DFT results

| Formula | Space group | Case | Functional | Remark | Result | lab value |
|---|---|---|---|---|---|---|
| scheelite-type CaMoO4 | - | (001) in-plane biaxial strain of -2% | HSE06 | - | theoretical smallest direct gap 4.897 eV | unstrained CaMoO4 (I41/a): band gap = 4.76 eV (single crystal, optical absorption edge) |
| InScO3 | Imma | - | PBEsol | - | hole effective mass mh* harmonically averaged over directions 0.995 m₀; Hill-averaged shear modulus GH 75.85 GPa; VRH Young's modulus 197.3 GPa; Hill-averaged Poisson ratio 0.300; longitudinal sound velocity vl (polycrystalline) 6.830 km s⁻¹ | - |
| Li2CdCl2Br2 | Cmmm | - | PET-MAD-S 1.6 (machine-learned potential) | without LO-TO splitting | highest Γ-point phonon frequency 296 1/cm | - |
| Hf2RhAu3 | P4mm | +0.5% [110] uniaxial strain | HISS | - | volume per atom 17.7 Å^3/atom | - |
| MgCdSe2 | I4_1/amd | - | HSE06 | - | volumetric mass density 5.607 g cm⁻³; mean nearest-neighbour distance 2.745 Å; unit-cell parameter a 5.583 Å; c-axis length 11.20 Å; mean interatomic distance between selenium and its 6 nearest neighbouring atoms 2.795 Å | - |
| MgAuCu2 | I4/mmm | - | PBEsol | - | N(E) within ~0.2 eV of EF 0.298 states/eV per atom; mean Fermi velocity ⟨vF⟩ 10.80 10⁵ m/s; Hill-averaged shear modulus GH 45.86 GPa; VRH Young's modulus 122.5 GPa; elastic tensor component C11 160.0 GPa; elastic tensor component C12 96.73 GPa | - |
| HfGaAl | Pmma | - | HSE06 | - | formation enthalpy -0.36 eV per atom | - |
| YSn3As4 | Pm-3m | - | PBEsol | doubtful | N(E) within ~0.4 eV of EF 0.327 states/eV per atom | - |
| RbVBr6 | C2/m | constrained to the CsVBr6 lattice | HSE06 | - | theoretical smallest direct gap 1.367 eV | - |
| ZrTi3S7Se | P3m1 | constrained to the ZrSn3S7Se lattice | r²SCAN+rVV10 | - | mean nearest-neighbour distance 2.516 Å; average nearest-neighbor distance at the 6-coordinate Ti site 2.507 Å | - |
| ScGaAl2N4 | Cmmm | (100) in-plane biaxial strain of -1% | HSE06+BSE | - | n_BSE(589 nm) 2.577 | - |
| MgSc2Zr | P4mm | - | PBEsol | - | elastic tensor component C13 49.63 GPa; elastic tensor component C33 82.60 GPa; elastic tensor component C44 52.16 GPa; orientationally averaged unscreened plasma frequency 2.822 eV; ħω_p,ab 3.162 eV; ħω_p,c 1.975 eV | - |